Simulation summary

At the GGA-PBEsol level, vacancy-ordered double perovskite cesium hexachlorohafnate (+1.5% biaxial strain in the (110) plane) (remark: doubtful) shows a mean electron mass of 1.87 electron masses.
According to HSEsol, C1 Ca1 N1 Sb1 [R3m, rhombohedral] has a theoretical smallest direct gap of 1.245 eV.
At the PET-OMat-S (machine-learned potential) level, titanium niobium oxide (TiNb3O8) [P2/m, monoclinic] shows a bulk modulus of 222 GPa.
According to HSE06+D3(BJ)-ATM, SiO2 [P6222] has a theoretical band gap of 7.50 eV. Experimentally, SiO2 (phase not stated) has a band gap of 9.0 eV (indirect).
At the GGA-PBEsol level, As1 Ba1 Ge1 Ni2 [C2/m, monoclinic] (-2% uniaxial strain along [010]) shows a density of states within about 0.2 eV of the Fermi level of 0.712 states/eV per atom, an energy relative to the unstrained cell of 2.122 meV/atom and a uniaxial stress, positive in tension of -1.441 GPa.
According to HSE06, calcium phosphide [P-3m1, trigonal] has a theoretical smallest direct gap of 2.663 eV.
At the PET-OMat-S (machine-learned potential) level, fluorite calcium fluoride (+3% uniaxial strain along [001], other dimensions held) shows an energy relative to the unstrained cell of 5.918 meV/atom and a uniaxial stress, positive in tension of 4.420 GPa.
At the GGA-PBE level, Sn3Ge3Si2 [P3m1] (remark: without LO-TO splitting) shows a top optical phonon of 364 cm⁻¹.
According to LDA, intermetallic TiTaNb2 [Pmmm, orthorhombic] has a volume of 16.7 Å³ per atom.
At the GGA-PBEsol level, CsCl-type CoGa shows a density of states within about 0.2 eV of the Fermi level of 0.639 states/eV per atom and a mean Fermi velocity of 2.487 10⁵ m/s.
According to GGA-PBEsol, tin zinc oxide (Sn3ZnO4) [Cmmm, orthorhombic] has a volume of 14.1 Å³ per atom.
At the GGA-PBE level, Ge1 O6 Si2 [C222, orthorhombic] shows a theoretical smallest direct gap of 4.739 eV.
At the r²SCAN level, Si2CGe [I-42d] (+1.5% biaxial strain in the (100) plane) (remark: without LO-TO splitting) shows a top optical phonon of 685 cm⁻¹.
According to SCAN, intermetallic WRu3 [Pmmm, orthorhombic] has an energy of formation of 0.08 eV per atom.
According to MACE-MPA-0 (machine-learned potential), perovskite MgCNi3 (-0.8% uniaxial strain along [001]) has a volume of 11.0 Å³ per atom.
At the GGA-PBEsol level, Na4Mn4PAs3 [P4mm] shows a volume of 18.5 Å³ per atom.
According to r2SCAN+D3(BJ), zinc-blende GaP [F-43m] has a shear modulus (Hill average) of 59.22 GPa, a Young's modulus (Hill average) of 145.9 GPa, an elastic constant C11 of 145.5 GPa, an elastic constant C12 of 63.54 GPa and an elastic constant C44 of 75.81 GPa. As measured, it has a shear modulus of 56.5 GPa, a Young's modulus of 140 GPa, a C11 of 141.2 GPa (single crystal, 300 K), a C12 of 62.53 GPa (zincblende, single crystal, 300 K, n-type, 1-8e16 cm-3) and a C44 of 70.5 GPa (cubic, single crystal).
According to PET-OMAD-S (machine-learned potential), 4H-zinc sulphide (remark: without LO-TO splitting) has a top optical phonon of 336 cm⁻¹. Experiment gives ZnS (F-43m) a highest zone-centre phonon of 277 cm⁻¹ (Raman scattering at room temperature).
According to PET-OMat-S+D3(BJ) (machine-learned potential), RbOH [Cmcm] (-1% biaxial strain in the (001) plane) (remark: without LO-TO splitting) has a top optical phonon of 3729 cm⁻¹.
According to PET-OMat-S+D3(BJ) (machine-learned potential), C2 Hf1 Si1 [P6_3mc, hexagonal] has a lowest optical phonon at the zone centre (negative if imaginary) of 33.96 cm⁻¹.
At the PET-OMat-S (machine-learned potential) level, HgMgSeTe [P4/mmm] shows a bulk modulus of 51 GPa.
According to r²SCAN, Ba1 Fe2 O8 P2 [P-1, triclinic] has a lattice constant a of 4.781 Å, a lattice constant b of 4.793 Å, a lattice constant c of 8.301 Å, a density of 4.572 g/cm³, a mean distance to the nearest neighbour of 1.717 Å and a shortest distance from Ba to its first shell of neighbours of 2.825 Å.
According to GGA-PBEsol, hafnium silver carbide (HfAg3C) [Pm-3m, cubic] has a volume of 15.8 Å³ per atom.
At the GGA-PBE level, lead mercury zinc telluride (PbHg2ZnTe4) [Amm2, orthorhombic] (remark: doubtful: it includes the strain energy of another functional's geometry) shows an energy relative to the Pmm2 order of 23.23 meV/atom.
At the GGA-PBEsol level, a 2D form of S1 Se1 Sn1 (-1% biaxial strain in its plane) shows an energy relative to the unstrained cell of 2.303 meV/atom and a mean in-plane stress, positive in tension of -0.904 N/m.
At the GGA-PBEsol level, C2 Si1 V1 [P3m1, trigonal] shows a volume of 10.8 Å³ per atom.
At the r²SCAN level, ruthenium iridium nickel silicide (Ru2IrNiSi8) [P2/m, monoclinic] shows a lattice constant a of 6.822 Å, a lattice constant b of 3.912 Å, a lattice constant c of 6.911 Å, a density of 6.471 g/cm³, a mean distance to the nearest neighbour of 2.374 Å and a β of the conventional cell of 109.4 °.
At the GFN1-xTB (tight binding) level, C4 Ge1 Si4 Sn1 [P3m1, trigonal] (+0.75% biaxial strain in the (0001) plane) shows a density of states within about 0.2 eV of the Fermi level of 0.325 states/eV per atom, an energy relative to the unstrained cell of 1.788 meV/atom and a mean in-plane stress, positive in tension of 2.774 GPa.
According to GGA-PBEsol, intermetallic FeCo2Ni4Au [Pmm2, orthorhombic] (+2% biaxial strain in the (100) plane) has a volume of 11.5 Å³ per atom.
According to rev-vdW-DF2, Ga2PBr [P3m1] has an energy of formation of -0.28 eV per atom.
At the PBE+D3(BJ) level, S1 Se3 Sn2 [P-3m1, trigonal] shows a lattice constant a of 3.798 Å, a lattice constant c of 23.82 Å, a density of 5.651 g/cm³, a mean distance to the nearest neighbour of 2.687 Å, a shortest distance from S to its first shell of neighbours of 2.626 Å and a longest distance from S to its first shell of neighbours of 2.626 Å.
According to r²SCAN, lanthanum bismuth titanium oxide (La2BiTiO6) [Fm-3m, cubic] has a density of states within about 0.2 eV of the Fermi level of 0.697 states/eV per atom.